Computed values

| compound | symmetry | system | measured | functional | remark | result |
|---|---|---|---|---|---|---|
| Ti2ZrPb3O9 | #99 | (001) biaxial strain, ε = -2% | - | DFT-PBEsol | - | strain normal to the (001) plane 5.044 % |
| AlCo2Ti | #123 | (001) biaxial strain, ε = +2% | - | SevenNet-l3i5 (machine-learned potential) | - | energy relative to the unstrained cell 4.756 meV/atom; mean in-plane stress, positive in tension 3.117 GPa |
| marcasite ferrous disulfide | - | (001) biaxial strain, ε = -1% | - | DFT-PBEsol | - | electron effective mass 1.47 m_e |
| AlGa2As3 | #156 | (0001) biaxial strain, ε = -2.25% | - | DFT-PBEsol | - | strain normal to the (0001) plane 1.128 % |
| SiGe | #40 | - | - | DFT-PBEsol | - | density 3.926 g/cm³; mean distance to the nearest neighbour 2.378 Å; lattice constant a 3.921 Å; lattice constant b 11.09 Å; lattice constant c 7.839 Å; mean distance from the Ge site to its 4 nearest neighbours 2.415 Å |
| kagome Sn6Mn6Lu | - | (0001) biaxial strain, ε = -1% | - | WC | - | magnetic moment 1.01 μB/atom |
| C15 yttrium dialuminide | - | (001) biaxial strain, ε = +0.5% | - | PET-MAD-S 1.6 (machine-learned potential) | - | energy relative to the unstrained cell 0.532 meV/atom; mean in-plane stress, positive in tension 0.855 GPa |
| LaCuSTe | P21/c | +1.5% biaxial strain in the (010) plane | unstrained LaCuSTe (P21/c): volume = 23.46 Å³/atom (153 K, diffraction) | CHGNet 0.3.0 (machine-learned potential) | - | volume 24.2 Å³/atom |
| Fe2Th | #227 | under an applied pressure of 3 GPa | - | DFT (LDA) | - | density of states within about 0.2 eV of the Fermi level 1.459 states/eV per atom; spin polarisation near the Fermi level -54.29 %; largest spin moment on one atom 1.639 μB |
| AlScLa2O6 | #187 | using the Y2ScAlO6 cell parameters | - | DFT-HSE06 | - | computed smallest direct gap 5.106 eV |
| Fe2Mo | P63/mmc | - | - | DFT-PBEsol | doubtful | magnetic moment 0.39 μB/atom |
| RuCo3Si4 | #146 | - | - | optB88-vdW | - | magnetic moment 0.10 μB/atom |
| SnPbS2 | #166 | - | SnPbS2 (teallite, Pnma): density = 6.4 g/cm³ | DFT-PBEsol | - | density 6.587 g/cm³; mean distance to the nearest neighbour 2.891 Å; lattice constant a 4.110 Å; lattice constant c 20.16 Å; mean distance from the S site to its 6 nearest neighbours 2.908 Å |
| Ca4Te3Se | #221 | - | - | MACE-MPA-0 (machine-learned potential) | - | bulk modulus 38 GPa |
| Sr2BN2Br | #166 | - | - | r²SCANh | - | computed band gap 3.57 eV |
| Al3ScO6 | #8 | ε_biax = +3.6% in the (100) plane, all other strains zero | - | DFT-r2SCAN | - | electron effective mass 1.03 m_e |
| TaK2SbO6 | #123 | - | - | DFT-PBE | without LO-TO splitting | highest zone-center phonon 769 cm-1 |
| ZrPtP2Cl2 | Pm | +0.5% uniaxial strain along [100] | - | PBE+D3(BJ) | - | lattice constant a 4.473 Å; lattice constant b 3.919 Å; lattice constant c 7.121 Å; density 5.584 g/cm³; mean distance to the nearest neighbour 2.391 Å; shortest distance from P to its first shell of neighbours 2.287 Å |
| TiCuTlN2 | #115 | - | - | DFT (LDA) | - | volume 15.5 Å³/atom |
| CsGeClI2 | #47 | - | - | DFT-PBE | - | formation energy -1.04 eV/atom |
| FeSb2 | I4/mcm | - | - | DFT (LDA) | not the ground state; doubtful: it includes the strain energy of another functional's geometry | energy relative to the Pnnm structure 224.5 meV/atom |
| Al2GaSb3 | #156 | - | - | revPBE+D3(BJ) | - | volume 28.5 Å³/atom |
| Zn4RbAs3 | #123 | (001) biaxial strain, ε = -1.5% | - | PET-OMat-S (machine-learned potential) | without LO-TO splitting | highest zone-center phonon 217 cm-1 |
| L11 PtCu | R-3m | -1% biaxial strain in the (0001) plane | - | DFT-PBE | - | volume 13.9 Å³/atom |